Computed values

At the DFT (PBEsol) level, Ba2SeH2 [I4/mmm] (ε_biax = -1% in the (100) plane) shows an average volume per atom of 22.8 A^3/atom.
At the DFT (PBEsol) level, TaNb2Ag6In3 [Cmmm] shows an average volume per atom of 18.0 A^3/atom.
At the r2SCAN meta-GGA level, PdPt4La [F-43m] shows an average volume per atom of 18.2 A^3/atom.
According to WC, InLaF6 [Fm-3m] (ε_biax = +2% in the (001) plane) has an average volume per atom of 22.0 A^3/atom.
According to optB86b-vdW, MgScGa6 [P4/mmm] has an average volume per atom of 17.5 A^3/atom.
At the r2SCAN+SOC level, Sn2Ca [Fd-3m] shows an average volume per atom of 28.6 A^3/atom.
At the r2SCAN+rVV10 level, Ga2AuLa3 [P4/mmm] (ε_biax = -1.5% in the (001) plane) shows an average volume per atom of 26.2 A^3/atom.
At the PET-OMAD-S (machine-learned potential) level, ordered Ge0.75Si0.25O2 [C2/m] shows an average volume per atom of 9.0 A^3/atom.
According to WC, TlK2RbBr4 [P2/m] has an average volume per atom of 36.5 A^3/atom.
At the r2SCAN+D3(BJ)-ATM level, C49 hafnium digermanide shows an average volume per atom of 17.6 A^3/atom. Experimentally, it has a volume of 18.03 Å³/atom (diffraction).
At the DFT (PBEsol) level, SnPb3S4 [P4/mmm] shows an average volume per atom of 25.2 A^3/atom.
At the HSE06 hybrid DFT level, Ga4N3As [P3m1] (uniaxial strain ∥ [1-100]: +3%) shows an average volume per atom of 14.0 A^3/atom.
According to DFT (PBEsol), AlYLa2O6 [R-3] has an average volume per atom of 12.9 A^3/atom.
At the r2SCAN+SOC level, double perovskite TaLa2NaO6 shows an average volume per atom of 13.9 A^3/atom.
According to PET-MAD-S 1.6+D3(BJ) (machine-learned potential), InSbS3 [C2/m] has an average volume per atom of 24.1 A^3/atom.
At the DFT (PBEsol) level, In5N2P3 [R3m] shows an average volume per atom of 21.1 A^3/atom.
According to DFT-LDA, stannite SnCdCu2Te4 (uniaxial strain ∥ [001]: +1.6%) has an average volume per atom of 28.4 A^3/atom.
At the DFT-LDA level, ZnGeP2 [P-4m2] (+2% biaxial strain in the (001) plane) shows an average volume per atom of 19.8 A^3/atom. Experimentally, unstrained ZnGeP2 (I-42d) has a volume of 20.05 Å³/atom (diffraction).
According to r2SCAN meta-GGA, macedonite (lead(II) titanate) has an average volume per atom of 13.0 A^3/atom. In experiments on it, the volume is 12.67 Å³/atom (158 K, diffraction).
According to r2SCAN meta-GGA, Ga3SeS [P2/m] has an average volume per atom of 20.2 A^3/atom.
According to rev-vdW-DF2, ordered PbSnSe0.5Te1.5 [R3m] (ε_biax = -1% in the (0001) plane) has an average volume per atom of 31.7 A^3/atom.
According to OFR2, CuAu2Pt3 [P-3m1] has an average volume per atom of 15.2 A^3/atom.
According to r2SCAN meta-GGA, ordered In0.75Ga0.25As0.75Sb0.25 [R3m] has an average volume per atom of 28.6 A^3/atom.
According to HSE06 hybrid DFT, Al2Mg6Sr [P4/mmm] has an average volume per atom of 24.4 A^3/atom.